Computed values

Calculations on Ba₂InS₃Br (space group Amm2, No. 38) with a fit to the RPA's screening (on r2SCAN's bands) yield a screening wave vector of 1.22 Å⁻¹.

With DFT-PBE, we obtain for Li₁₂Al₂Si₃ (space group R3̄m, No. 166) an atomic volume of 15.0 Å³/atom.

Calculations on cubic perovskite SrCoO3 (space group Pm-3m) with DFT-r2SCAN yield a volumetric mass density of 5.88 g/cm^3, an energy relative to competing phases of 95 meV per atom, a crystal binding energy relative to isolated atoms of 4.95 eV/atom and a DOS at the Fermi level of 0.52 per eV per atom. Measurements on it find a density of 5.605 g/cm³ (perovskite, from unit-cell volume).

Calculations on YTiB₄ (space group P6/mmm, No. 191) with DFT-r2SCAN yield an enthalpy of formation of -0.84 eV/atom.

Calculations on CoBe₄B (space group F4̄3m, No. 216) with DFT-r2SCAN yield a magnetization M of 0.00 μB per atom.

With DFT-PBE, we obtain for LaFe2Co2 (space group I4/mmm) a magnetization M of 1.46 μB per atom.

Calculations on NbOI₂ (space group C2, No. 5) with DFT-PBE yield an atomic volume of 31.7 Å³/atom.

Calculations on CaCoO2 (space group P21/m) with DFT-r2SCAN yield an atomic volume of 11.8 Å³/atom.

Calculations on MgAu₈Sb (space group P4/m, No. 83) with r2SCAN+rVV10 yield an enthalpy of formation of -0.12 eV/atom.

Calculations on LiPO₂F₂ (space group C2/m, No. 12) with DFT-r2SCAN yield a magnetization M of 0.00 μB per atom.

Calculations on Cs₂PtHg (space group Fm3̄m, No. 225) with DFT-PBE yield an enthalpy of formation of -0.01 eV/atom.

Calculations on Cs₂Co₂O₅ (space group C2/m, No. 12) with r2SCAN+U yield an energy of the lowest non-ferromagnetic order relative to the ferromagnetic state of -466 meV per magnetic atom.

Calculations on BaMgF₄ (space group Cmcm, No. 63) with DFT-r2SCAN yield a magnetization M of 0.00 μB per atom.

With DFT-PBE, we obtain for LiTaW2B6 (space group P-1) a magnetization M of 0.00 μB per atom.

Calculations on Gd₂OsH₆ (space group Fm3̄m, No. 225) with DFT-r2SCAN yield a largest local moment of 7.16 Bohr magnetons, a magnetisation μ0M of 1.90 T, a magnitude of the spin polarisation P at the Fermi energy of 18 % and an energy of the lowest non-ferromagnetic order relative to the ferromagnetic state of 25 meV per magnetic atom.

With PBE force theorem, Monte Carlo, we obtain for VMnRh2 (space group Fm-3m) (transition: Curie) a Curie temperature from the magnetic force theorem of 339 K.

With DFT-PBE, we obtain for Cs₂CaTiSe₄ (space group Fddd, No. 70) an atomic volume of 41.2 Å³/atom.

With DFT-r2SCAN, we obtain for MgSO4 (space group P3121) a calculated bandgap of 6.38 eV.

With DFT-HSE06, we obtain for V₂MoO₈ (space group P3̄m1, No. 164) a calculated bandgap of 2.55 eV.

With DFT-r2SCAN, we obtain for Ce3TiSb5 (space group P63/mcm) (remark: the magnetic order is undecided) a largest local moment of 0.97 Bohr magnetons, a magnetisation μ0M of 0.14 T, a magnitude of the spin polarisation P at the Fermi energy of 42 % and an energy of the lowest non-ferromagnetic order relative to the ferromagnetic state of 1 meV per magnetic atom. As measured, Ce3TiSb5 (P63/mcm) has an ordered moment of 2.15 μB (for Ce, the greatest amplitude in two coexisting magnetic phases, at 1.5 K, by neutron diffraction, on a powder).

Calculations on GeTa₂O₆ (space group Cc, No. 9) with DFT-PBE yield a volumetric mass density of 7.48 g/cm^3, an energy relative to competing phases of -4 meV per atom and a crystal binding energy relative to isolated atoms of 6.78 eV/atom.

With G0W0 with spin-orbit coupling, we obtain for LuBe2CN (space group P3m1) a calculated bandgap of 1.47 eV.

Calculations on LiLaFeTe₃ (space group Cmcm, No. 63) with DFT-r2SCAN yield a volumetric mass density of 6.15 g/cm^3, an energy relative to competing phases of 135 meV per atom and a crystal binding energy relative to isolated atoms of 3.83 eV/atom.

Calculations on TaNbN (space group P31m, No. 157) with DFT-PBEsol yield a magnetization M of 0.00 μB per atom.

With PBE0, we obtain for Na₂ThF₆ (space group P321, No. 150) an enthalpy of formation of -3.72 eV/atom.

Calculations on Mn2MoO5 (space group I41/amd) (transition: Néel) with r2SCAN+U fit to orders yield a Curie–Weiss temperature ΘCW from exchange parameters fitted to magnetic orderings of -195 K, a magnon band width W_mag (fit to spin configurations) of 14 meV and a spin-wave velocity (total-energy mapping) of 6.9 km s⁻¹.

With DFT-HSE06, we obtain for LiMnO2 (space group Pmmn) a magnetization M of 0.00 μB per atom.

Calculations on Ba₂Ag₁₇ (space group R3̄m, No. 166) with r2SCAN+rVV10 yield a magnetization M of 0.00 μB per atom.

Calculations on PtAs₂ (space group Pa3̄, No. 205) with DFT-HSE06 yield a calculated bandgap of 0.62 eV. In the lab, it shows a band gap of 0.5 eV (ceramic, thermal gap, approximate, resistivity vs temperature).

With r2SCAN+U+rVV10, we obtain for MnBr₂ (space group C2/m, No. 12) a magnetization M of 0.56 μB per atom.

Calculations on CuMnO₃ (space group P1̄, No. 2) (element: Mn) with PBEsol+U+V (U and V by linear response) yield a PBEsol+U+V max. site moment of 2.73 Bohr magnetons.

With DFT-r2SCAN, we obtain for CaLuMn4Si4 (space group P4/mmm) a largest local moment of 3.25 Bohr magnetons, a magnetisation μ0M of 0.00 T, a magnitude of the spin polarisation P at the Fermi energy of 0.0 % and an energy of the lowest non-ferromagnetic order relative to the ferromagnetic state of -69 meV per magnetic atom.